Calculated properties

Ba₂SrCaSe₄ (space group P2/m) by HSE06 => average volume per atom 32.4 Å³/atom
CaYAgS₃ (space group P2₁/m) by HSE06 => average volume per atom 22.3 Å³/atom
delafossite RhPdO₂ by r2SCAN => average volume per atom 12.0 Å³/atom
pyrite-type PbO2 (space group Pa-3) by PBEsol => average volume per atom 12.9 Å³/atom [experiment: PbO2 (P42/mnm): volume 13.87 Å³/atom (diffraction)]